Nb2MoO8 [P1], +2.4% biaxial strain in the (001) plane, other dimensions held by MN12-SX -> theoretical Eg^dir 4.213 eV
Hg2Zn2STe3 [Pm], at 2 GPa by HSEsol -> theoretical Eg^dir 0.185 eV
RbYS2 [P63/mmc], +1.5% biaxial strain in the (10-10) plane by HSE06 -> theoretical Eg^dir 4.039 eV, E_strain 3.449 meV/atom, avg. in-plane stress (+ = tension) 1.318 GPa
GaMg2AgO4 [I-42m, No. 121], sheared by +1.12% between the [001] and [100] axes by HSE06 -> theoretical Eg^dir 2.918 eV, E_strain 0.296 meV/atom, stress in shear 0.666 GPa
In3CsBr4 [Cmmm, No. 65] by rev-vdW-DF2 -> theoretical Eg^dir 1.803 eV
strontium orthovanadate [R-3m, No. 166], (10-10)-plane biaxial strain: +3% by LC-ωPBE -> theoretical Eg^dir 11.01 eV [expt.: unstrained Sr3V2O8 (R-3m): band gap = 3.75 eV (powder, UV-vis diffuse reflectance)]
GeSi2 [I41/amd, No. 141], under uniaxial strain of +2% in the [100] direction, other dimensions fixed by sX-LDA -> theoretical Eg^dir 0.626 eV
NbK2SbO6 [Fm-3m, No. 225], with the lattice vectors of K2NbBiO6 by GW (G0W0@r2SCAN) -> theoretical Eg^dir 3.289 eV
HgCdMg2Te4 [P3m1, No. 156], (0001)-plane biaxial strain: -1% by TASK -> theoretical Eg^dir 1.393 eV
wurtzite beryllium monoxide, (10-10)-plane biaxial strain: -2% by r²SCAN -> theoretical Eg^dir 8.802 eV [expt.: unstrained BeO (wurtzite, P63mc): band gap = 10.6 eV]
AlB3N4 [P-4m2], at 3 GPa by PBEsol -> theoretical Eg^dir 3.313 eV
Mg4N2ClI [R-3m, No. 166] by HSE06 -> theoretical Eg^dir 1.362 eV
Al6PAs4Sb [P3m1, No. 156] by HISS -> theoretical Eg^dir 1.657 eV, hole conductivity effective mass (directional harmonic mean) 0.292 m₀
Be4Li4AsP3 [Imm2, No. 44] by HSE12 -> theoretical Eg^dir 2.367 eV, hole conductivity effective mass (directional harmonic mean) 0.396 m₀, Voigt–Reuss–Hill shear modulus 43.99 GPa, VRH Young's modulus 105.3 GPa, νH 0.197, polycrystalline longitudinal sound velocity 7.211 km/s
ScCuCl4 [I-4, No. 82], with the lattice vectors of CuInCl4 by HSE06 (remark: doubtful: it relaxed to a cell whose proportions differ from the given one's by over 8%) -> theoretical Eg^dir 4.059 eV
ordered AlP0.4As0.6 [I-4m2, No. 119], under an applied pressure of 6 GPa by DD-r2SCANH -> theoretical Eg^dir 2.420 eV
InPtTiLi [F-43m, No. 216] by r²SCAN -> theoretical Eg^dir 1.515 eV
diantimony pentaselenide [Fdd2, No. 43] by r2SCAN50 -> theoretical Eg^dir 4.277 eV
chalcopyrite CdSnP2 [I-42d], +4.5% shear strain between [110] and [001] by HISS -> theoretical Eg^dir 1.516 eV, E_strain 7.729 meV/atom, stress in shear 2.197 GPa [expt.: unstrained CdSnP2 (chalcopyrite, I-42d): band gap = 1.16 eV]
Zr2N2O [C2/m, No. 12] by MS0 -> theoretical Eg^dir 2.361 eV
AlBiCu2OSe3 [P1, No. 1] by evGW0@r2SCAN -> theoretical Eg^dir 1.199 eV
ordered Cd0.4Zn0.6Se [R3m, No. 160], with the lattice vectors of Cd2Zn3S5 by HSE06 -> theoretical Eg^dir 2.080 eV
zinc-blende MgSe [F-43m], +2.25% biaxial strain in the (111) plane by QSGW -> theoretical Eg^dir 4.688 eV [expt.: unstrained MgSe (zincblende, F-43m): band gap = 4.0 eV]
As3P [P-1] by HSE06+D3(BJ) -> theoretical Eg^dir 0.349 eV
AgICl6 [Fm-3m] by HSE06 -> theoretical Eg^dir 1.963 eV
SrSe3 [P-421m] by PBEsol+D3 -> theoretical Eg^dir 1.082 eV
HfCdF6 [Fm-3m, No. 225], under an applied pressure of 16 GPa by HSE06 -> theoretical Eg^dir 8.866 eV
HgCd5S6 [P3m1, No. 156] by HSE06 -> theoretical Eg^dir 1.636 eV
SrPbCd2O2S2 [P3m1], on the lattice of SrPbZn2O2S2 by HSE06 -> theoretical Eg^dir 3.276 eV
ilmenite-type magnesium metagermanate [R-3, No. 148] by HSE06+D3(BJ) -> theoretical Eg^dir 5.739 eV [expt.: MgGeO3 (Pbca): optical gap = 5.68 eV (polycrystal, 295 K, diffuse reflectance)]
IrKS2 [R3m, No. 160] by HSE06 -> theoretical Eg^dir 2.447 eV
RhZrSb [F-43m, No. 216] by PBEsol+SOC -> theoretical Eg^dir 2.074 eV